Computed values

GGA-PBEsol run on ScBN2 (P3m1), at 5 GPa finished: average volume per atom = 9.7 Å³ per atom
DFT-LDA run on Cu2ZnSnS4 (Pmn21) finished: average volume per atom = 19.0 Å³ per atom; vs observed: Cu2ZnSnS4 (I-4): volume = 20.02 Å³/atom (293 K, diffraction)
GGA-PBE run on w-BN (P63mc), +0.5% uniaxial strain along [0001] finished: average volume per atom = 6.0 Å³ per atom; vs observed: unstrained BN (F-43m): volume = 5.91 Å³/atom (diffraction)
PET-OMat-S (machine-learned potential) run on monoclinic C1 Si4 (C2/m) finished: average volume per atom = 14.4 Å³ per atom
DFT-LDA run on cubic B4 N1 P3 (P-43m) finished: average volume per atom = 9.8 Å³ per atom
GGA-PBEsol run on trigonal Cu2 In1 O4 Sc1 (P-3m1) finished: average volume per atom = 13.1 Å³ per atom
vdW-DF-cx run on tetragonal O2 Sn1 Zn1 (P4/nmm) finished: average volume per atom = 14.4 Å³ per atom
PET-OMat-S (machine-learned potential) run on rhombohedral Pb1 S2 Sn1 (R-3m) finished: average volume per atom = 26.0 Å³ per atom